DFT results

At the HSE06 level, Sr₃MoO₆ (C2/m, No. 12) shows a lattice constant a of 10.08 Å, a lattice constant b of 5.897 Å, a lattice constant c of 5.966 Å, a density of 5.104 g/cm³, a mean distance to the nearest neighbour of 2.086 Å and a β of the conventional cell of 123.4 °.
At the r2SCAN level, SrCaY₄O₈ (Amm2, No. 38) (biaxial ε∥ = -1.2%, (001) plane) shows a lattice constant a of 10.87 Å, a lattice constant b of 3.293 Å, a lattice constant c of 11.17 Å, a density of 5.078 g/cm³, a mean distance to the nearest neighbour of 2.257 Å and a shortest distance from Ca to its first shell of neighbours of 2.304 Å.
At the r2SCAN level, Au₂CoGeS₄ (Pmn2₁, No. 31) (spin-unpolarized) shows a lattice constant a of 7.408 Å, a lattice constant b of 7.173 Å, a lattice constant c of 6.093 Å, a density of 6.706 g/cm³ and a mean distance to the nearest neighbour of 2.238 Å.
According to r2SCAN, Hf₂Ag₂ZnF₁₄ (C2/m, No. 12) (at a pressure of 2.5 GPa) has a lattice constant a of 8.607 Å, a lattice constant b of 6.575 Å, a lattice constant c of 9.004 Å, a density of 5.899 g/cm³, a mean distance to the nearest neighbour of 2.013 Å and a shortest distance from F to its first shell of neighbours of 1.986 Å.
At the r2SCAN level, CoNiAlSi₂ (P2/c, No. 13) shows a lattice constant a of 4.560 Å, a lattice constant b of 7.886 Å, a lattice constant c of 6.818 Å, a density of 5.439 g/cm³, a mean distance to the nearest neighbour of 2.265 Å and a β of the conventional cell of 90.08 °.
According to r2SCAN, TiIn (P4/mmm, No. 123) (remark: doubtful: the cell's symmetry or starting geometry may have kept it from a lower structure) has a lattice constant a of 3.585 Å and a lattice constant c of 2.981 Å.
According to r²SCAN+rVV10, C₆H₁₄N₈NiO₂ (P2₁/c, No. 14) (at a pressure of 8 GPa) has a lattice constant a of 4.905 Å, a lattice constant b of 6.347 Å, a lattice constant c of 13.65 Å, a density of 2.259 g/cm³, a mean distance to the nearest neighbour of 1.162 Å and a shortest distance from H to its first shell of neighbours of 1.011 Å. Experimentally, C6H14N8NiO2 (P21/c) has a = 5.438, b = 6.677, c = 15.437 Å (single crystal, 100 K, single-crystal X-ray diffraction, on the paper's own axes).
According to HSE06, Cs₂KSnOF₅ (I4mm, No. 107) has a lattice constant a of 6.576 Å, a lattice constant c of 9.339 Å, a density of 4.396 g/cm³, a mean distance to the nearest neighbour of 2.300 Å, a shortest distance from Sn to its first shell of neighbours of 1.896 Å and a longest distance from Sn to its first shell of neighbours of 2.050 Å.
According to r2SCAN, TiMoN₂ (R3̄m, No. 166) has a lattice constant a of 2.997 Å, a lattice constant c of 15.10 Å, a density of 7.286 g/cm³ and a mean distance to the nearest neighbour of 2.115 Å.
According to r2SCAN, BaAg2Pd (Cmcm) (-0.8% biaxial strain in the (100) plane) has a lattice constant a of 4.552 Å, a lattice constant b of 10.96 Å, a lattice constant c of 7.920 Å, a density of 7.728 g/cm³, a mean distance to the nearest neighbour of 2.822 Å and a shortest distance from Pd to its first shell of neighbours of 2.745 Å.
At the PBEsol level, Fe2Co3Cu3 (P-4m2) (+2% uniaxial strain along [110]) shows a lattice constant a of 3.597 Å, a lattice constant c of 6.825 Å, a density of 9.010 g/cm³, a mean distance to the nearest neighbour of 2.462 Å, a shortest distance from Fe to its first shell of neighbours of 2.447 Å and a longest distance from Fe to its first shell of neighbours of 2.565 Å.
At the r²SCAN+D3(BJ) level, C₁₂H₁₀Cl₂HgN₂O₄ (P1̄, No. 2) (at a pressure of 0.5 GPa) shows a lattice constant a of 3.714 Å, a lattice constant b of 6.397 Å, a lattice constant c of 14.29 Å, a density of 2.600 g/cm³, a mean distance to the nearest neighbour of 1.268 Å and a shortest distance from N to its first shell of neighbours of 1.328 Å. In the lab, C12H10Cl2HgN2O4 (P-1) shows a = 3.83, b = 6.563, c = 14.583 Å (single crystal, 298 K, single-crystal X-ray diffraction, on the paper's own axes).
According to r²SCAN+D3(BJ), TiW3S4Se4 (P3m1) has a lattice constant a of 3.267 Å, a lattice constant c of 25.32 Å, a density of 7.402 g/cm³ and a mean distance to the nearest neighbour of 2.451 Å.
According to HSE06, silver tetracyanoborate (AgBC₄N₄) (P4̄3m, No. 215) has a lattice constant a of 5.783 Å, a density of 1.913 g/cm³, a mean distance to the nearest neighbour of 1.306 Å, a shortest distance from N to its first shell of neighbours of 1.151 Å and a longest distance from N to its first shell of neighbours of 1.151 Å. In the lab, it shows a = 5.732 Å (single crystal, single-crystal X-ray diffraction) and a density of 1.964 g/cm³ (cubic, X-ray density).
According to r2SCAN, PdSn₃ (Pmmn, No. 59) has a lattice constant a of 3.524 Å, a lattice constant b of 6.014 Å, a lattice constant c of 8.835 Å, a density of 8.205 g/cm³, a mean distance to the nearest neighbour of 2.781 Å and a shortest distance from Pd to its first shell of neighbours of 2.760 Å.
According to PBEsol, CsNpCuS₃ (Cmcm, No. 63) has a lattice constant a of 3.924 Å, a lattice constant b of 15.11 Å, a lattice constant c of 10.07 Å, a density of 5.892 g/cm³, a mean distance to the nearest neighbour of 2.545 Å and a shortest distance from S to its first shell of neighbours of 2.276 Å. As measured, CsNpCuS3 (Cmcm) has a = 3.964, b = 15.162, c = 10.203 Å (100 K, diffraction, on the paper's own axes).